Computed values

[PBEsol] NaZnAs (P4/nmm): bulk modulus = 43 GPa
[PBE] Nb (Im-3m): bulk modulus = 172 GPa; vs experiment: bulk modulus = 175.7 GPa (isothermal, diamond anvil cell XRD)
[PBEsol] rock-salt ScS (Fm-3m): bulk modulus = 111 GPa
[PBEsol] bromargyrite (AgBr): bulk modulus = 53 GPa; vs experiment: bulk modulus = 40.5 GPa (300 K)
[PBEsol] VTi₃CN₃ (P4mm): bulk modulus = 299 GPa
[PET-OMAD-S (machine-learned potential)] sinoite (Si₂N₂O): bulk modulus = 127 GPa
[PBEsol] SnSiO4 (I41/a): bulk modulus = 205 GPa
[PET-MAD-S 1.6 (machine-learned potential)] Lu (P6₃/mmc): bulk modulus = 42 GPa; vs experiment: bulk modulus = 47.6 GPa (hcp)
[PBEsol] PbFI (P4/nmm): bulk modulus = 20 GPa
[PBEsol] L12 Cu₃Au: bulk modulus = 171 GPa; vs experiment: bulk modulus = 152 GPa
[PBEsol] hexagonal close-packed Ru, P = 1.5 GPa: bulk modulus = 357 GPa; vs experiment: Ru (hcp, P63/mmc) at ambient pressure: bulk modulus = 320.8 GPa
[PET-OMAD-S (machine-learned potential)] rock-salt NbC (Fm-3m), P = 2.5 GPa: bulk modulus = 276 GPa; vs experiment: NbC (NaCl type, Fm-3m) at ambient pressure: bulk modulus = 311 GPa
[PET-OMAD-S (machine-learned potential)] MgScB4 (Pmmm): bulk modulus = 164 GPa
[PBE] W (Im-3m): bulk modulus = 306 GPa; vs experiment: bulk modulus = 323.2 GPa (bcc)
[PET-OMAD-S (machine-learned potential)] defect chalcopyrite Ga₂HgTe₄ (I-4): bulk modulus = 29 GPa
[LDA] BeH2 (P42/mnm): bulk modulus = 90 GPa
[PET-OMAD-S (machine-learned potential)] CsCl-type InRh (Pm-3m): bulk modulus = 157 GPa
[r2SCAN] AlRu₂Si (P4/mmm), 1/1 SL: bulk modulus = 252 GPa
[PBEsol] rock-salt PbTe (Fm-3m): bulk modulus = 45 GPa; vs experiment: bulk modulus = 41.1 GPa (303 K)
[PBEsol] wurtzite InP (P63mc): bulk modulus = 66 GPa; vs experiment: InP (F-43m): bulk modulus = 71 GPa (from measured elastic constants)
[PBEsol] CuAu-ordered Ga₀.₅Al₀.₅N: bulk modulus = 196 GPa
[PET-OMAD-S (machine-learned potential)] Cu3Au-type SnPd₃, with the lattice vectors of Pd₃Pb: bulk modulus = 122 GPa
[PBEsol] V3HfCN3 (P4mm): bulk modulus = 286 GPa
[PET-OMAD-S (machine-learned potential)] BaMg2 (P63/mmc): bulk modulus = 21 GPa